formula; space group; case; method; remark; result; measured
MgSnO2; P4mm; at 2 GPa; HSE06+D3(BJ); -; theoretical band gap 1.89 eV; -
Ti3Mo3C4Si2; P3m1; +0.8% biaxial strain in the (0001) plane; GGA-PBE; -; density of states within about 0.4 eV of the Fermi level 0.493 states/eV per atom; -
Li2La2Cr3O10; Immm; -; PBE+U; -; magnetic moment 0.35 μB/atom; -
GeSi2; P-3m1; +2.4% uniaxial strain along [1-100]; PET-MAD-S 1.6 (machine-learned potential); -; lowest optical phonon at the zone centre (negative if imaginary) 75.45 cm⁻¹; -
Zr4Ti2NbN7; R-3m; -; MACE-MPA-0 (machine-learned potential); -; volume 11.3 Å³/atom; -
AgCuO; Cmme; at 2.5 GPa; PET-OMAD-S (machine-learned potential); without LO-TO splitting; highest zone-center phonon 675 cm-1; -
CsCr2O6; Fd-3m; -; optB86b-vdW; -; "density of states within about 0.4 eV of the Fermi level 0.456 states/eV per atom; spin polarisation near the Fermi level 64.13 %; largest spin moment on one atom 0.539 μB"; -
HfCl4; P2/c; -; PBE+D3(BJ); -; theoretical smallest direct gap 3.990 eV; -
InTaAs2Cl2; Pm; -0.8% biaxial strain in the (001) plane; PBE+D3(BJ); -; volume 25.3 Å³/atom; -
Ni2WSb; Fm-3m; -; GGA-PBE; -; "density 12.08 g/cm³; mean distance to the nearest neighbour 2.663 Å; lattice constant a 6.150 Å; mean distance from the W site to its 8 nearest neighbours 2.663 Å"; -
wurtzite GaP; P63mc; +0.5% uniaxial strain along [1-100]; GGA-PBEsol; -; "lattice constant a 3.844 Å; lattice constant c 6.311 Å; density 4.155 g/cm³; mean distance to the nearest neighbour 2.352 Å; shortest distance from Ga to its first shell of neighbours 2.352 Å; longest distance from Ga to its first shell of neighbours 2.362 Å"; "GaP (P63mc): a = 3.839, c = 6.34 Å (nanostructure, powder X-ray diffraction); unstrained GaP (F-43m): density = 4.13 g/cm³ (theoretical density)"
ordered W0.5Mo0.5Te2; -; two-dimensional crystal, +0.8% biaxial strain in its plane; GGA-PBE; -; "energy relative to the unstrained cell 1.451 meV/atom; mean in-plane stress, positive in tension 0.805 N/m"; -
WN2; P-6m2; +1% uniaxial strain along [1-100]; SevenNet-0 (machine-learned potential); -; "energy relative to the unstrained cell 0.589 meV/atom; uniaxial stress, positive in tension 1.960 GPa"; -
MoGeSi; P4/mmm; -0.75% biaxial strain in the (001) plane; GGA-PBE; -; volume 14.3 Å³/atom; -
omega-Ti; -; +1% uniaxial strain along [11-20]; GGA-PBE; without LO-TO splitting; highest zone-center phonon 218 cm-1; -
PbTi2SnS6; P4/mmm; -; PET-OMAD-S (machine-learned potential); -; volume 20.7 Å³/atom; -
ordered AlSb0.5As0.5; P-4m2; -; DFT-LDA; -; formation energy -0.30 eV/atom; -
ReIrCu2N6; R-3; at 4 GPa; PET-OMat-S (machine-learned potential); -; volume 10.3 Å³/atom; -
BaCaFeNbO6; F-43m; -; HSE; not the ground state; theoretical band gap 2.74 eV; -
PbSi2C3; P63mc; +3% biaxial strain in the (11-20) plane; GGA-PBEsol; -; strain normal to the (11-20) plane -1.077 %; -
rock-salt CsF; Fm-3m; -; MACE-MPA-0+D3(BJ) (machine-learned potential); -; volume 27.4 Å³/atom; volume = 27.11 Å³/atom (diffraction)
MgAgZnGe; F-43m; -; GGA-PBEsol; -; formation energy 0.06 eV/atom; -
Pb2HfSnO6; P4mm; -1% biaxial strain in the (001) plane; GGA-PBEsol; -; "energy relative to the unstrained cell 2.581 meV/atom; mean in-plane stress, positive in tension -2.729 GPa"; -
Sr2AlSbO6; Fm-3m; -; GGA-PBE; -; "lattice constant a 7.859 Å; density 5.746 g/cm³; mean distance to the nearest neighbour 2.109 Å; shortest distance from O to its first shell of neighbours 1.933 Å; longest distance from O to its first shell of neighbours 1.996 Å"; -